PBEsol gives B20 CoSi (space group P213, No. 198) a lattice parameter a of 4.385 angstrom, a crystal density of 6.857 g/cm³, an average nearest-neighbour interatomic distance of 2.297 angstrom, a shortest bond length from Si to its first coordination sphere of 2.297 angstrom and a distance from Si to its farthest first-shell neighbor of 2.714 angstrom. When it is measured, a = 4.438 Å (cubic chiral CoSi (B20)) and the density is 6.65 g/cm³ (cubic).
PBEsol gives Pb2ZrSnO6 (space group Pmm2, No. 25) a lattice parameter a of 4.109 angstrom, a lattice constant b of 8.174 angstrom, a lattice parameter c of 4.193 angstrom, a crystal density of 8.494 g/cm³, an average nearest-neighbour interatomic distance of 2.129 angstrom and a shortest bond length from Zr to its first coordination sphere of 1.980 angstrom.
PBE gives Pb2HfRuO6 (space group P4/mmm, No. 123) a lattice parameter a of 4.084 angstrom, a lattice parameter c of 8.153 angstrom, a crystal density of 9.647 g/cm³, an average nearest-neighbour interatomic distance of 2.182 angstrom, a shortest bond length from Ru to its first coordination sphere of 1.982 angstrom and a distance from Ru to its farthest first-shell neighbor of 2.042 angstrom.
PBE+D3(BJ) gives NbPCl (space group P-6m2, No. 187) (at 6 GPa) a lattice parameter a of 3.181 angstrom, a lattice parameter c of 23.09 angstrom, a crystal density of 5.230 g/cm³, an average nearest-neighbour interatomic distance of 2.472 angstrom, a shortest bond length from Nb to its first coordination sphere of 2.413 angstrom and a distance from Nb to its farthest first-shell neighbor of 2.514 angstrom.
PBE+D3(BJ) gives 1T-HfS2 (space group P-3m1, No. 164) ((0001)-plane biaxial strain: -3%) a lattice parameter a of 3.490 angstrom, a lattice parameter c of 5.814 angstrom, a crystal density of 6.568 g/cm³, an average nearest-neighbour interatomic distance of 2.513 angstrom, a shortest bond length from S to its first coordination sphere of 2.513 angstrom and a distance from S to its farthest first-shell neighbor of 2.513 angstrom. As measured, unstrained HfS2 (CdI2 type, P-3m1) has a = 3.635 Å. As measured, unstrained HfS2 (hexagonal, P-3m1) has a density of 6 g/cm³.
r2SCAN predicts that MnCo (space group P-6m2, No. 187) (+1.5% strain applied along the [0001] axis) has a lattice parameter a of 2.433 angstrom, a lattice parameter c of 3.974 angstrom, a crystal density of 9.282 g/cm³, an average nearest-neighbour interatomic distance of 2.433 angstrom, a shortest bond length from Mn to its first coordination sphere of 2.433 angstrom and a distance from Mn to its farthest first-shell neighbor of 2.433 angstrom.
PBE+U predicts that GdPr2Ni9 (space group R-3m, No. 166) has a lattice parameter a of 5.014 angstrom and a lattice parameter c of 24.84 angstrom.
PBE predicts that ordered Sn0.5Ge0.5N (space group Ima2, No. 46) ((001)-plane biaxial strain: -1%) has a lattice parameter a of 5.651 angstrom, a lattice constant b of 7.733 angstrom, a lattice parameter c of 5.175 angstrom, a crystal density of 6.442 g/cm³, an average nearest-neighbour interatomic distance of 1.971 angstrom and a shortest bond length from Ge to its first coordination sphere of 1.847 angstrom.
rev-vdW-DF2 predicts that ordered MoS0.5Se1.5 (space group P3m1, No. 156) ((0001)-plane biaxial strain: +1%) has a lattice parameter a of 3.300 angstrom, a lattice parameter c of 12.78 angstrom, a crystal density of 6.347 g/cm³, an average nearest-neighbour interatomic distance of 2.505 angstrom, a shortest bond length from Mo to its first coordination sphere of 2.432 angstrom and a distance from Mo to its farthest first-shell neighbor of 2.548 angstrom.
PBEsol predicts that NdTaO4 (space group P2/c) has a lattice parameter a of 5.208 angstrom, a lattice constant b of 5.577 angstrom, a lattice parameter c of 5.383 angstrom, a crystal density of 8.330 g/cm³, an average nearest-neighbour interatomic distance of 1.997 angstrom and an interaxial angle β in the conventional cell of 97.14 degrees. As measured, it has a = 5.244, b = 5.597, c = 5.428 Å (X-ray diffraction, on the paper's own axes).
r2SCAN predicts that Ag3As (space group Pmm2) (+2% biaxial strain in the (001) plane) has a lattice parameter a of 3.048 angstrom, a lattice constant b of 4.787 angstrom, a lattice parameter c of 4.969 angstrom, a crystal density of 9.130 g/cm³, an average nearest-neighbour interatomic distance of 2.894 angstrom and a shortest bond length from As to its first coordination sphere of 2.888 angstrom.
PBEsol gives Zr2CoCu (space group Pm, No. 6) a lattice parameter a of 3.288 angstrom, a lattice constant b of 4.047 angstrom, a lattice parameter c of 5.187 angstrom, a crystal density of 7.712 g/cm³, an average nearest-neighbour interatomic distance of 2.624 angstrom and an interaxial angle β in the conventional cell of 108.0 degrees.
rev-vdW-DF2 gives YGe2SbTe5 (space group P3m1, No. 156) (+2.4% strain applied along the [0001] axis) a lattice parameter a of 4.252 angstrom, a lattice parameter c of 17.62 angstrom, a crystal density of 5.982 g/cm³, an average nearest-neighbour interatomic distance of 2.984 angstrom, a shortest bond length from Te to its first coordination sphere of 2.935 angstrom and a distance from Te to its farthest first-shell neighbor of 3.279 angstrom.
PBEsol gives a 2D sheet of CuZnAsBr a lattice parameter a of 3.834 angstrom, an average nearest-neighbour interatomic distance of 2.401 angstrom and a thickness excluding van der Waals radii of 3.785 angstrom.
PBE gives MnFe6Co (space group P4/mmm) a lattice parameter a of 5.673 angstrom, a lattice parameter c of 2.827 angstrom, a crystal density of 8.194 g/cm³, an average nearest-neighbour interatomic distance of 2.450 angstrom, a shortest bond length from Co to its first coordination sphere of 2.462 angstrom and a distance from Co to its farthest first-shell neighbor of 2.462 angstrom.
PBEsol predicts that Cs2HgCl4 (space group P21, No. 4) ((010)-plane biaxial strain: +0.8%) has a lattice parameter a of 7.488 angstrom, a lattice constant b of 7.324 angstrom, a lattice parameter c of 9.796 angstrom, a crystal density of 3.992 g/cm³, an average nearest-neighbour interatomic distance of 2.766 angstrom and a shortest bond length from Cs to its first coordination sphere of 3.409 angstrom.